At the GGA-PBE level, Hf2CSi [Pmm2] shows a lattice constant a of 3.040 Å, a lattice constant b of 3.213 Å, a lattice constant c of 6.720 Å, a density of 10.05 g/cm³ and a mean distance to the nearest neighbour of 2.432 Å.
In the lab, Gd2CoGa8 (P4/mmm) shows a = 4.265, c = 11.099 Å (tetragonal Ho2CoGa8 type, powder XRD). At the PBE+U level, Gd2CoGa8 [P4/mmm] shows a lattice constant a of 4.273 Å and a lattice constant c of 11.21 Å.
At the GGA-PBEsol level, PtAl4 [Ccce] (remark: doubtful: the k-mesh, or the interpolation on it, may be too coarse) shows a lattice constant a of 5.452 Å and a lattice constant c of 5.531 Å.
In the lab, CsO2 (I4/mmm) shows a = 6.28 Å (tetragonal, powder X-ray diffraction) and a density of 3.77 g/cm³ (292 K, pycnometry in toluene). At the GGA-PBE level, tetragonal CsO2 [I4/mmm] shows a lattice constant a of 4.463 Å, a lattice constant c of 7.350 Å, a density of 3.740 g/cm³, a mean distance to the nearest neighbour of 1.901 Å, a shortest distance from Cs to its first shell of neighbours of 2.999 Å and a longest distance from Cs to its first shell of neighbours of 3.228 Å.
At the GGA-PBEsol level, InGaBi2 [P3m1] shows a lattice constant a of 4.601 Å, a lattice constant c of 7.594 Å, a density of 7.185 g/cm³ and a mean distance to the nearest neighbour of 2.790 Å.
According to GGA-PBEsol, NiAl6 [R-3m] has a lattice constant a of 2.815 Å, a lattice constant c of 46.04 Å, a density of 3.478 g/cm³, a mean distance to the nearest neighbour of 2.659 Å, a shortest distance from Al to its first shell of neighbours of 2.450 Å and a longest distance from Al to its first shell of neighbours of 2.874 Å.
According to PBE+U, Sr3MnSnO6 [R-3c] has a lattice constant a of 9.963 Å and a lattice constant c of 11.48 Å.
At the r²SCAN level, Nb3WO8 [Cmmm] (at 6 GPa) shows a lattice constant a of 6.947 Å, a lattice constant b of 6.980 Å, a lattice constant c of 5.638 Å, a density of 7.173 g/cm³ and a mean distance to the nearest neighbour of 1.979 Å.
According to GGA-PBE, Sr2Hf7O16 [R-3] has a lattice constant a of 6.403 Å, a lattice constant c of 26.77 Å, a density of 8.807 g/cm³, a mean distance to the nearest neighbour of 2.118 Å, a shortest distance from Hf to its first shell of neighbours of 2.036 Å and a longest distance from Hf to its first shell of neighbours of 2.317 Å.
According to r²SCAN, Ga3AlIn2N6 [P31m] (-3% uniaxial strain along [1-100]) has a lattice constant a of 5.586 Å, a lattice constant c of 5.360 Å, a density of 6.182 g/cm³, a mean distance to the nearest neighbour of 1.939 Å, a shortest distance from Ga to its first shell of neighbours of 1.935 Å and a longest distance from Ga to its first shell of neighbours of 2.007 Å.
According to r²SCAN, Ge2HfZrO6 [I4mm] (at a pressure of 6 GPa) has a lattice constant a of 5.594 Å, a lattice constant c of 8.436 Å, a density of 6.429 g/cm³, a mean distance to the nearest neighbour of 2.029 Å and a mean distance from the Zr site to its 6 nearest neighbours of 2.079 Å.
According to GGA-PBE, PbCdTe2 [R-3m] ((0001) plane strained biaxially by +1%) has a lattice constant a of 4.525 Å, a lattice constant c of 21.64 Å, a density of 7.462 g/cm³, a mean distance to the nearest neighbour of 3.133 Å, a shortest distance from Pb to its first shell of neighbours of 3.266 Å and a longest distance from Pb to its first shell of neighbours of 3.266 Å.
At the r²SCAN+D3(BJ) level, W2SSe2Te [P3m1] (ordered, space group P3m1, 13% unlike pairs) shows a lattice constant a of 3.321 Å, a lattice constant c of 13.15 Å, a density of 9.055 g/cm³ and a mean distance to the nearest neighbour of 2.526 Å.
In experiments on NiFe (tetrataenite, P4/mmm), the density is 8.28 g/cm³. According to GGA-PBE, NiFe [P2/m] has a lattice constant a of 4.397 Å, a lattice constant b of 2.522 Å, a lattice constant c of 8.352 Å, a density of 8.337 g/cm³, a mean distance to the nearest neighbour of 2.498 Å and a β of the conventional cell of 99.80 °.
As measured, La3Ni4Si4 (Immm) has a = 4.13, b = 4.176, c = 23.578 Å (X-ray diffraction, on the paper's own axes). According to GGA-PBEsol, La3Ni4Si4 [Immm] ((001) plane strained biaxially by -1%) has a lattice constant a of 4.031 Å, a lattice constant b of 4.103 Å, a lattice constant c of 23.62 Å, a density of 6.493 g/cm³, a mean distance to the nearest neighbour of 2.539 Å and a shortest distance from Ni to its first shell of neighbours of 2.324 Å.
At the DFT-LDA level, Pb3SiS8 [R-3m] (+0.8% biaxial strain in the (0001) plane) shows a lattice constant a of 7.652 Å, a lattice constant c of 16.68 Å, a density of 5.337 g/cm³, a mean distance to the nearest neighbour of 2.457 Å, a shortest distance from Pb to its first shell of neighbours of 2.672 Å and a longest distance from Pb to its first shell of neighbours of 2.679 Å.
At the r²SCAN level, InGaNAs [P3m1] shows a lattice constant a of 3.687 Å, a lattice constant c of 6.474 Å, a density of 5.960 g/cm³ and a mean distance to the nearest neighbour of 2.244 Å.
According to GGA-PBEsol, EuPbSeTe [R3m] has a lattice constant a of 4.417 Å, a lattice constant c of 21.79 Å, a density of 7.653 g/cm³, a mean distance to the nearest neighbour of 3.076 Å, a shortest distance from Te to its first shell of neighbours of 3.194 Å and a longest distance from Te to its first shell of neighbours of 3.221 Å.
At the PBE+D3(BJ) level, BiSb3Se4Te2 [Pm] ((001) plane strained biaxially by +2.4%) shows a lattice constant a of 7.352 Å, a lattice constant b of 4.234 Å, a lattice constant c of 9.626 Å, a density of 6.561 g/cm³, a mean distance to the nearest neighbour of 2.869 Å and a shortest distance from Bi to its first shell of neighbours of 2.922 Å.
At the PBE+D3(BJ) level, InSbSeTe2 [R3m] (under uniaxial strain of -1.5% in the [1-100] direction) shows a lattice constant a of 4.142 Å, a lattice constant c of 28.81 Å, a density of 6.582 g/cm³, a mean distance to the nearest neighbour of 2.883 Å, a shortest distance from In to its first shell of neighbours of 2.735 Å and a longest distance from In to its first shell of neighbours of 3.075 Å.
At the PBE+D3(BJ) level, Hf2Se3Te [P21/m] shows a lattice constant a of 6.489 Å, a lattice constant b of 3.758 Å, a lattice constant c of 12.53 Å, a density of 7.842 g/cm³, a mean distance to the nearest neighbour of 2.697 Å and a β of the conventional cell of 90.13 °.
At the DFT-LDA level, In2PSb [P3m1] (at a pressure of 2 GPa) shows a lattice constant a of 4.269 Å, a lattice constant c of 7.075 Å, a density of 5.686 g/cm³, a mean distance to the nearest neighbour of 2.568 Å, a shortest distance from P to its first shell of neighbours of 2.503 Å and a longest distance from P to its first shell of neighbours of 2.568 Å.
At the r²SCAN level, BaMgF2Cl2 [Cm] shows a lattice constant a of 18.40 Å, a lattice constant b of 4.039 Å, a lattice constant c of 6.941 Å, a density of 3.538 g/cm³, a mean distance to the nearest neighbour of 2.257 Å and a β of the conventional cell of 100.0 °.
According to GGA-PBEsol, Fe2CoPt3Ni2 [Cmmm] has a lattice constant a of 7.240 Å, a lattice constant b of 7.543 Å, a lattice constant c of 3.684 Å, a density of 14.41 g/cm³ and a mean distance to the nearest neighbour of 2.556 Å.
At the GGA-PBEsol level, MgZrBi2 [R-3m] (under uniaxial strain of -0.5% in the [0001] direction) shows a lattice constant a of 4.140 Å, a lattice constant c of 21.66 Å, a density of 8.267 g/cm³, a mean distance to the nearest neighbour of 2.992 Å, a shortest distance from Mg to its first shell of neighbours of 3.002 Å and a longest distance from Mg to its first shell of neighbours of 3.002 Å.
At the GGA-PBE level, Nb2CN [Imm2] ((001) plane strained biaxially by +1.5%) shows a lattice constant a of 3.052 Å, a lattice constant b of 5.821 Å, a lattice constant c of 5.165 Å, a density of 7.668 g/cm³, a mean distance to the nearest neighbour of 2.242 Å and a shortest distance from C to its first shell of neighbours of 2.263 Å.
At the GGA-PBEsol level, Ti3Co3GeSi2 [P-62m] shows a lattice constant a of 5.975 Å, a lattice constant c of 3.736 Å, a density of 6.458 g/cm³, a mean distance to the nearest neighbour of 2.394 Å, a shortest distance from Co to its first shell of neighbours of 2.292 Å and a longest distance from Co to its first shell of neighbours of 2.954 Å.
According to GGA-PBEsol, PtAuSnGe7 [P1] has a lattice constant a of 5.996 Å, a lattice constant b of 6.006 Å, a lattice constant c of 6.017 Å, a density of 8.982 g/cm³, a mean distance to the nearest neighbour of 2.617 Å and a shortest distance from Ge to its first shell of neighbours of 2.560 Å.
At the r²SCAN level, HfWCSi [R3m] shows a lattice constant a of 3.244 Å, a lattice constant c of 18.74 Å, a density of 11.74 g/cm³, a mean distance to the nearest neighbour of 2.290 Å, a shortest distance from W to its first shell of neighbours of 2.161 Å and a longest distance from W to its first shell of neighbours of 2.161 Å.
At the GGA-PBE level, Ga8P7As [F-43m] ((111) plane strained biaxially by +1.5%) shows a lattice constant a of 11.15 Å, a density of 4.068 g/cm³, a mean distance to the nearest neighbour of 2.396 Å, a shortest distance from Ga to its first shell of neighbours of 2.384 Å and a longest distance from Ga to its first shell of neighbours of 2.467 Å.
As measured, SrSnO3 (orthorhombic, Pnma) at ambient pressure has a density of 6.56 g/cm³ (powder, X-ray density). At the r²SCAN level, cubic SrSnO3 (at a pressure of 2.5 GPa) shows a lattice constant a of 4.047 Å, a density of 6.370 g/cm³, a mean distance to the nearest neighbour of 2.191 Å and a shortest distance from Sn to another atom of 2.024 Å.
At the GGA-PBE level, La7Fe2Zn [P4/mbm] shows a lattice constant a of 12.20 Å and a lattice constant c of 3.842 Å.